Computed values

## FeNi3 (Cmmm)
r2SCAN meta-GGA results
net moment: 1.28 μB/atom
observed: FeNi3 (Pm-3m): saturation moment per atom 1.183 μB (magnetic induction)